Simulation summary

crystal & symmetry & theory & formation energy [eV per atom] & experiment \\
\hline
CoGa$_{4}$Al & I4/mcm, no. 140 & DFT-r2SCAN & -0.14 & - \\
Ba3AsN & Pm-3m & DFT-r2SCAN & -0.94 & - \\
Zn$_{5}$TeSe$_{4}$ & I-4m2, no. 119 & DFT-HSE06 & -0.81 & - \\
La$_{3}$YO$_{6}$ & R-3, no. 148 & DFT-r2SCAN & -3.73 & - \\
Ra$_{3}$CaN$_{2}$F$_{2}$ & Cm, no. 8 & DFT-r2SCAN & -1.84 & - \\
TmMgZn & P-62m, no. 189 & r²SCAN+rVV10 & -0.29 & - \\
AgMnAs$_{2}$O$_{7}$ & P2$_{1}$/c, no. 14 & r²SCAN+U & -1.40 & - \\
RbV$_{5}$Se$_{8}$ & C2/m, no. 12 & r²SCAN+rVV10 & -1.08 & - \\
Ba3Y4O9 & R-3m & r²SCAN+rVV10 & -3.50 & - \\
BiGaO$_{3}$ & Pcca, no. 54 & DFT-r2SCAN & -1.69 & - \\
CoNb$_{3}$S$_{6}$ & P6$_{3}$22, no. 182 & DFT-r2SCAN & -1.20 & - \\
Tl2HgSnTe4 & No. 121 & r²SCAN+rVV10 & -0.29 & - \\
SbTeBr & Pnma & r²SCAN+rVV10 & -0.38 & - \\
γ-ZrNiH$_{3}$ & - & DFT-r2SCAN & -0.48 & - \\
Zr3SnO8 & P1 & DFT-r2SCAN & -3.24 & - \\
RbBSe$_{3}$ & P2$_{1}$/c, no. 14 & DFT-r2SCAN & -0.67 & - \\
Heusler Co$_{2}$FeSi & - & OFR2 & -0.38 & formation enthalpy = -154 kJ/mol (powder, 298 K, high-temperature direct synthesis calorimetry) \\
wurtzite CoO & P63mc & r²SCAN+U & -1.23 & CoO (cubic, Fm-3m): formation enthalpy = -239.3 kJ/mol (298 K) \\
Sc2TeS2 & Fddd & DFT-r2SCAN & -1.91 & - \\
LiAlSi3O8 & P-1 & DFT-r2SCAN & -3.01 & - \\
YTaC2 & R-3m & DFT-r2SCAN & -0.63 & - \\
ThTc$_{2}$Si$_{2}$ & I4/mmm, no. 139 & DFT-r2SCAN & -0.69 & - \\
FeSb2O4 & P42/mbc & r²SCAN+U & -1.51 & - \\
gadolinium oxytelluride (Gd$_{2}$O$_{2}$Te) & I4/mmm, no. 139 & DFT-r2SCAN & -3.19 & - \\
Hg$_{3}$Te$_{2}$Br$_{2}$ & I2$_{1}$3, no. 199 & r²SCAN+rVV10 & -0.41 & - \\
Sb$_{2}$AsS$_{2}$ & C2/m, no. 12 & rev-vdW-DF2 & -0.21 & - \\
Si$_{2}$Se & Imma, no. 74 & DFT-r2SCAN & -0.20 & - \\
CsK$_{2}$Ag$_{3}$As$_{2}$ & R-3m, no. 166 & DFT-r2SCAN & -0.47 & - \\
NaCuHfSe$_{3}$ & Pnma, no. 62 & DFT-r2SCAN & -1.24 & - \\
Cr$_{5}$Al$_{8}$ & R3m, no. 160 & DFT-r2SCAN & -0.05 & formation enthalpy = -197 kJ/mol (γ2) \\
Mg$_{2}$InPN$_{4}$ & Pmn2$_{1}$, no. 31 & DFT-r2SCAN & -0.86 & - \\
orthorhombic YVO$_{3}$ & - & r²SCAN+rVV10 & -3.37 & - \\